1. Cs2LiYBi2 (Ibam): r2SCAN+rVV10 calculated energy band gap 1.22 eV
2. CoLa5Si4 (P-1): r2SCAN volume 25.7 A^3/atom
3. CoF6Mo (R-3): r2SCAN+U (remark: the magnetic order is undecided) largest site-resolved magnetic moment 2.65 μ_B, saturation magnetization 0.11 T
4. CuNi3O4 (Pm-3m): r2SCAN shear modulus μ 87 GPa, modulus of elasticity in tension 230 GPa
5. KCo2S2 (I4/mmm): PBE volume 17.8 A^3/atom
6. CsPt2Se3 (R-3m): PBE volume 30.0 A^3/atom
7. CrTe3Tl3 (P6_3/m): r2SCAN largest site-resolved magnetic moment 3.20 μ_B, saturation magnetization 0.00 T, energy advantage of parallel spin alignment over the best alternative arrangement -7 meV per magnetic atom
8. FO5Ru3 (Cmmm): PBE shear modulus μ 85 GPa, modulus of elasticity in tension 227 GPa
9. Mg3MnO4 (Pm-3m): r2SCAN+rVV10 total magnetic moment per atom 0.00 μB/atom
10. ZnIn2S4 (Pc): r2SCAN+rVV10 volume 23.8 A^3/atom [expt.: ZnIn2S4 (R3m): volume 22.65 Å³/atom (diffraction)]
11. AgHTm (P4/mmm): r2SCAN density ρ 10.08 g/cm3, Fermi-level density of states 0.38 per eV per atom
12. GdB3O6 (gadolinium metaborate) (P2_1): r2SCAN volume 8.5 A^3/atom [expt.: GdB3O6 (C2/c): volume 9.81 Å³/atom (diffraction)]